Compound & Space group & System & experimental value & Functional & Remark & net magnetization [μB per atom] \\
\hline
Ni3CoFe2B6 & Amm2, #38 & - & - & r²SCAN & - & 0.31 \\
CuPdCo & P-3m1, #164 & -0.75% (0001) biaxial strain & - & WC & - & 0.63 \\
ZrCu & Pm-3m, #221 & (111) in-plane biaxial strain of +3%, no out-of-plane cell relaxation & - & revPBE & - & 0.25 \\
NiFe3B2 & Fmm2, #42 & -3% uniaxial deformation along [001] & - & GGA-PBE & - & 0.96 \\
lanthanum ferrite & P3m1, #156 & - & LaFeO3 (orthorhombic perovskite, Pnma): saturation moment per atom = 0.0088 μB (single crystal, in a saturating field, weak ferromagnetic moment of canted antiferromagnet, bulk) & HSE & - & 1.00 \\
FeCo & Pm-3m, #221 & - & saturation moment per atom = 2.42 μB (ordered alloy) & PW91 & - & 2.19 \\
Pb3V & Pm-3n, #223 & - & - & r²SCAN & - & 0.82 \\
nickel(II) sulfide & P6_3/mmc, #194 & with the lattice vectors of NiSe & - & rSCAN & - & 0.74 \\
MnSbS3 & R-3 & -1.6% biaxial strain in the (0001) plane & - & HSE & - & 0.00 \\
NiPtCoFe & Pm, #6 & -1.5% uniaxial deformation along [100] & unstrained Fe0.25Co0.25Ni0.25Pt0.25 (alloy, Fm-3m): saturation moment per atom = 1.456 μB (50 K, isothermal magnetization curve) & GGA-PBEsol & - & 1.31 \\
Ni6PtFe & P4/mmm, #123 & +2.4% shear, axes [110] and [001] & - & GGA-PBEsol & - & 0.86 \\
Co2Ru4WMo & P-6m2, #187 & +2% (0001) biaxial strain & - & revPBE & - & 0.42 \\
NiMnRbF6 & Imma, #74 & - & - & PBE+U & - & 0.22 \\
ThCr2Si2-type Co2BaAs2 & I4/mmm, #139 & - & - & MS2 & - & 0.19 \\
VTi2HfO8 & Pmmm, #47 & -3% uniaxial deformation along [001] & - & GGA-PBE & - & 0.08 \\
FeLi2P2S6 & P312, #149 & - & - & PBEsol+U & - & 0.36 \\
CrMo2NbN4 & P2/m, #10 & +3% (100) biaxial strain & - & LAK & doubtful & 0.18 \\
CrF3 & R-3c & - & - & r²SCAN & - & 0.75 \\
NbCo3Li2O8 & P6_3mc, #186 & - & - & PBE+U & - & 0.00 \\
VCs2Ge3O9 & P6_3/m, #176 & - & - & r²SCAN & - & 0.00 \\
PrLuAgZn & P4mm & on the lattice of PrScAgZn & - & WC & doubtful & 0.63 \\
Mn2Na3F7 & I4/mmm, #139 & - & - & PBE+U & - & 0.00 \\
Sr2RuSnO6 & I4/m & - & - & LAK & - & 0.20 \\
Sn4VS9Se & P3m1, #156 & (0001) in-plane biaxial strain of +2.4%, no out-of-plane cell relaxation & - & GGA-PBEsol & - & 0.07 \\